With HSE06, we obtain for Y2O3 (space group C2/m) a mean atomic volume of 13.4 Å³/atom. Experiment gives Y2O3 (Ia-3) a volume of 14.89 Å³/atom (diffraction).
With LDA, we obtain for LiCaP (space group P6_3/mmc) a mean atomic volume of 18.1 Å³/atom.
With PET-OMAD-S+D3(BJ) (machine-learned potential), we obtain for Sc2In2YN5 (space group R3m) a mean atomic volume of 12.0 Å³/atom.
With r²SCAN+rVV10, we obtain for SnBi2Se2Te2 (space group R3m) (+0.8% biaxial strain in the (0001) plane) a mean atomic volume of 31.5 Å³/atom.